Simulation summary

Crystal & Space group & Functional & Result & expt. \\
\hline
Li2AgF4 & C2/c & r2SCAN & largest local moment 0.57 Bohr magnetons; magnetization 0.00 T; energy gain of the FM state over the most stable alternative spin configuration -3 meV per magnetic atom & - \\
tetragonal CuCr2O4 & I4_1/amd & HSE06 & V/N 10.1 Å3/atom & volume = 10.13 Å³/atom (295 K, diffraction) \\